Computed values

1. Cu₂InGaSe₄ [I4̄]: r²SCAN average volume per atom 25.2 Å3/atom
2. B7NP6 [I-4m2]: r²SCAN average volume per atom 10.8 Å3/atom
3. Zn₂CdS₂Se [Cmc2₁]: r²SCAN average volume per atom 22.3 Å3/atom
4. SnIn2GeN4 [I-42m]: r²SCAN average volume per atom 15.1 Å3/atom
5. BaNaN [I4mm]: SevenNet-l3i5 (machine-learned potential) average volume per atom 21.9 Å3/atom
6. Sr₄As₂ClBr [P2/m], +2% biaxial strain in the (100) plane: PET-MAD-S 1.6 (machine-learned potential) average volume per atom 33.1 Å3/atom
7. Si₂S₃O [C2]: WC average volume per atom 20.0 Å3/atom
8. Mg₃Sc₂O₆ [R3m]: r²SCAN average volume per atom 12.1 Å3/atom
9. Cs₂GeCl₄Br₂ [I4/mmm]: LDA average volume per atom 28.3 Å3/atom
10. Na₂Pd₃Se₄ [Fmmm]: PBE0 average volume per atom 23.2 Å3/atom
11. Ti₃NbNi₂ [Fmm2]: PET-OMat-S (machine-learned potential) average volume per atom 15.0 Å3/atom
12. CsLi₂Br₃ [P4̄m2]: HISS+SOC average volume per atom 29.8 Å3/atom
13. Ca2ZnNi2 [Immm], +1.6% biaxial strain in the (100) plane: SevenNet-l3i5 (machine-learned potential) average volume per atom 19.6 Å3/atom
14. TaMo₃ [Immm]: r²SCAN average volume per atom 16.1 Å3/atom
15. TiIrAgGa [F-43m]: WC average volume per atom 15.1 Å3/atom
16. AcSCl [F-43m]: r²SCAN average volume per atom 29.3 Å3/atom
17. HfCu₄Pt [F4̄3m]: r²SCAN average volume per atom 13.2 Å3/atom
18. Ca₄As₂BrI [R3̄m]: mBEEF average volume per atom 30.6 Å3/atom
19. AgCuHgSnS₄ [I4̄]: GGA-PBEsol average volume per atom 22.3 Å3/atom
20. chalcopyrite CuGaSe2 [I-42d], -0.5% biaxial strain in the (100) plane: PET-OMat-S (machine-learned potential) average volume per atom 22.5 Å3/atom [experiment: unstrained CuGaSe2 (I-42d): volume 21.76 Å³/atom (293 K, diffraction)]
21. AgIn₂BiS₂ [I4̄m2]: GGA-PBEsol average volume per atom 28.1 Å3/atom
22. w-boron nitride: PET-OMat-S (machine-learned potential) average volume per atom 6.0 Å3/atom [experiment: BN (F-43m): volume 5.91 Å³/atom (diffraction)]
23. K₂AcLaS₄ [P2/m]: GGA-PBEsol average volume per atom 29.2 Å3/atom
24. MgZn3S4 [P-43m]: PET-MAD-S 1.6 (machine-learned potential) average volume per atom 20.3 Å3/atom